DFT results

PBE+D3(BJ) predicts that gold scandium chloride (AuScCl4) in C2/m (at 1.5 GPa) has a first-shell Cl bond distance (max.) of 2.619 angstrom and a relative volume variation of -9.470 %.
optB88-vdW predicts that MnPS3 in C2/m (+0.8% biaxial strain in the (001) plane) has a largest atomic spin magnetic moment of 4.252 μB, an E_strain of 1.079 meV per atom and an average in-plane normal stress (+ tensile, − compressive) of 1.035 GPa. As measured, unstrained MnPS3 (monoclinic layered, antiferromagnetic, C2/m) has an ordered moment of 4.43 μB (for Mn, neutron powder diffraction).
rigid-ion Morse (force field) gives B-type Sc2O3 in C2/m (+1.5% uniaxial strain along [001]) a V/N of 11.6 Å³/atom. Experimentally, unstrained Sc2O3 (Ia-3) has a volume of 11.80 Å³/atom (diffraction).
GGA-PBEsol predicts that tantalum vanadium hydride (TaVH) in Cm (-2% biaxial strain in the (001) plane) has a V/N of 10.9 Å³/atom.
GGA-PBE gives Pt3MgN3F3 in Pm (-1% biaxial strain in the (001) plane) an electronic density of states near the Fermi level (within about 0.2 eV) of 0.329 states/eV per atom, an E_strain of 3.365 meV per atom and an average in-plane normal stress (+ tensile, − compressive) of -3.514 GPa.
LAK predicts that aluminum indium oxide (AlIn3O6) in R3 has a CBM effective mass of 0.26 m₀.
r²SCAN predicts that rhombohedral ZrPbO3 in R3m has a ΔH_f of -2.76 eV atom⁻¹.
GGA-PBE predicts that SnGeS3Se in Ima2 (+1.5% biaxial strain in the (001) plane) (remark: doubtful: the gap is so narrow that the bands may be crossed or inverted) has a calculated bandgap of 0.04 eV.
r²SCAN predicts that the In-Ga-Bi compound InGaBi2 in P3m1 has a ΔH_f of -0.01 eV atom⁻¹.
DFT-LDA gives delta-TiH2 in Fm-3m (at 3 GPa) a V/N of 6.7 Å³/atom. When TiH2 (Fm-3m) at ambient pressure is measured, the volume is 7.42 Å³/atom (diffraction).
GGA-PBE gives VTi2NbSi8 in Amm2 (on the lattice of HfTi2NbSi8) an electronic density of states near the Fermi level (within about 0.4 eV) of 0.481 states/eV per atom.
DFT-LDA predicts that an isolated sheet of GeBiSbSe4 (+1.2% biaxial strain in its plane) has a calculated bandgap of 0.00 eV.
GGA-PBE gives Fe5B2Si in I4/mcm (+0.75% uniaxial strain along [001]) a V/N of 9.9 Å³/atom.
GGA-PBEsol predicts that magnesium yttrium oxide (MgY2O4) in I4/mmm has a calculated bandgap of 3.05 eV.
PBE+D3(BJ) gives vanadium platinum telluride (VPtTe4) in P2/m (-1.5% biaxial strain in the (100) plane) an electronic density of states near the Fermi level (within about 0.2 eV) of 0.536 states/eV per atom, a spin polarisation of the electronic states near the Fermi level of 41.83 %, a largest atomic spin magnetic moment of 1.528 μB, an E_strain of 3.351 meV per atom and an average in-plane normal stress (+ tensile, − compressive) of -1.423 GPa.
r²SCAN predicts that Ta6GeSi in Pm-3 (+1% biaxial strain in the (001) plane) has an electronic density of states near the Fermi level (within about 0.2 eV) of 0.974 states/eV per atom, an E_strain of 3.478 meV per atom and an average in-plane normal stress (+ tensile, − compressive) of 3.537 GPa.
GGA-PBEsol predicts that cobalt manganese boride (CoMn3B2) in Fmm2 has an electronic density of states near the Fermi level (within about 0.2 eV) of 1.123 states/eV per atom, a spin polarisation of the electronic states near the Fermi level of 51.30 % and a largest atomic spin magnetic moment of 1.276 μB.
CHGNet 0.3.0 (machine-learned potential) gives niobium chromium nitride (NbCrN2) in Pmm2 (+2.4% uniaxial strain along [001]) an E_strain of 3.540 meV per atom and a longitudinal stress in uniaxial tension (+) or compression (−) of 4.563 GPa.
Tersoff (force field) gives Ge3Si in Cm (+4.5% shear strain between [001] and [010]) an E_strain of 9.376 meV per atom and a shear stress σ_s of 3.030 GPa.
GGA-PBEsol predicts that the Sm-Co-Al compound SmCo2Al3 in P6/mmm has a largest atomic spin magnetic moment of 5.388 μB.
GGA-PBE gives perovskite VSrO3 a V/N of 11.5 Å³/atom. Experimentally, VSrO3 (Pm-3m) has a volume of 11.35 Å³/atom (diffraction).
GFN1-xTB (tight binding) gives 3R-MoS2 in R3m (+1.2% uniaxial strain along [11-20]) (remark: doubtful: it relaxed to a cell whose proportions differ from the given one's by over 8%) a V/N of 17.9 Å³/atom. In experiments on unstrained MoS2 (R3m), the volume is 17.61 Å³/atom (diffraction).
r²SCAN gives the Ag-Cu-Sn compound Ag2CuSn in Pmm2 (-1% uniaxial strain along [001]) a first-shell Cu bond distance (max.) of 3.027 angstrom and a mean strain normal to the load axis of 0.392 %.
PET-MAD-S 1.6 (machine-learned potential) predicts that the Ag-Cu-Ni-Sn compound AgCuNiSn in F-43m (+1% biaxial strain in the (001) plane) has a V/N of 15.0 Å³/atom.
optB88-vdW gives B2 IrAl in Pm-3m (remark: doubtful) an electronic density of states near the Fermi level (within about 0.2 eV) of 0.275 states/eV per atom.
PBE0@PBE gives cesium lead tin bromide (Cs2PbSnBr6) in P4/m a calculated minimum direct band gap of 2.303 eV.
MACE-MPA-0 (machine-learned potential) predicts that the Fe-Co-Ni compound FeCo2Ni in P4/mmm has a lowest optical phonon frequency at Γ (imaginary shown as negative) of 153.4 cm-1.
PET-OMat-S (machine-learned potential) predicts that ZrHf2CN2 in Imm2 has a lowest optical phonon frequency at Γ (imaginary shown as negative) of 126.1 cm-1.
SevenNet-0 (machine-learned potential) predicts that silver copper oxide (AgCu3O2) in R-3m has a V/N of 14.0 Å³/atom.
GGA-PBEsol predicts that Al4SbAs3 in P-43m (remark: without LO-TO splitting) has an ω_max(Γ) of 387 cm-1.
GGA-PBE predicts that Sc2AlIn3N6 in P1 (+1.5% biaxial strain in the (010) plane) has a V/N of 14.8 Å³/atom.
GGA-PBE gives lanthanum iron sulfide (LaFeS3) in R3m (at 3 GPa) an electronic density of states near the Fermi level (within about 0.4 eV) of 0.632 states/eV per atom and a largest atomic spin magnetic moment of 2.326 μB.